Computed values

At the DFT-r2SCAN level, LiN (Amm2) (no spin) shows a formation energy of -0.37 eV/atom.

Experimentally, CrB2 (P6/mmm) has a formation enthalpy of -125.4 kJ/mol, or -0.43323 eV/atom (298 K). According to DFT-r2SCAN, AlB2-type chromium diboride (no spin) has a formation energy of -0.22 eV/atom.

According to HSEsol, kesterite copper zinc germanium selenide has a formation energy of -0.50 eV/atom.

At the DFT-r2SCAN level, HfCo2B2 (Fddd, orthorhombic) shows a formation energy of -0.40 eV/atom.

According to DFT-r2SCAN, K3PrS3 (R-3c, rhombohedral) has a formation energy of -1.74 eV/atom.

In experiments on MgCl2 (CdCl2 type, R-3m), the formation enthalpy is -642 kJ/mol. At the DFT-PBE level, MgCl2 (Pnma) shows a formation energy of -1.89 eV/atom.

According to DFT-r2SCAN, V6Co16Si7 (Fm-3m, cubic) has a formation energy of -0.31 eV/atom.

According to r2SCAN+U, Fe3V2O8 (C2/m) has a formation energy of -1.96 eV/atom.

According to r2SCAN+D3, LaSb3F12 (R3m) has a formation energy of -2.94 eV/atom.

At the DFT-PBE level, YFe4Si2 (Pnnm, orthorhombic) shows a formation energy of -0.48 eV/atom.

At the DFT-PBE level, Sc2NiSi2 (P4/mbm, tetragonal) shows a formation energy of -0.81 eV/atom.

According to DFT-r2SCAN, CeMn2SiN (Cmcm, orthorhombic) has a formation energy of -0.88 eV/atom.

At the r2SCAN+rVV10 level, BaCa2Cl6 (C2/c, monoclinic) shows a formation energy of -2.83 eV/atom.

At the rev-vdW-DF2 level, HSi2O3Br (P1, triclinic) shows a formation energy of -1.95 eV/atom.

According to DFT-r2SCAN, ThMnSi (Pnma, orthorhombic) has a formation energy of -0.56 eV/atom.

At the r2SCAN+U level, RbCoF4 (Cm, monoclinic) shows a formation energy of -2.46 eV/atom.

As measured, SrMoO4 (I41/a) has a formation enthalpy of -370 kcal/mol (298 K). At the DFT-r2SCAN level, scheelite-type strontium molybdate (I41/a, tetragonal) shows a formation energy of -2.77 eV/atom.

At the r2SCAN+D4 level, PO2Cl3 (P21, monoclinic) shows a formation energy of -1.06 eV/atom.

According to DFT-r2SCAN, NiCoAl2S4 (I-4, tetragonal) has a formation energy of -0.85 eV/atom.

According to DFT-r2SCAN, La2ZnSi3 (P6/mmm, hexagonal) has a formation energy of -0.76 eV/atom.

Experimentally, LiFeO2 (alloy, Fm-3m) has a formation enthalpy of -750.7 kJ/mol (solution calorimetry). According to DFT-PBE, gamma-lithium iron(III) oxide has a formation energy of -1.57 eV/atom.

According to DFT-r2SCAN, KLi2Bi (Pmmn, orthorhombic) has a formation energy of -0.61 eV/atom.

At the DFT-r2SCAN level, CaEu2BN3 (P4/mmm) shows a formation energy of -1.24 eV/atom.

According to DFT-PBE, bismuth oxyfluoride (P4/mmm, tetragonal) has a formation energy of -1.75 eV/atom.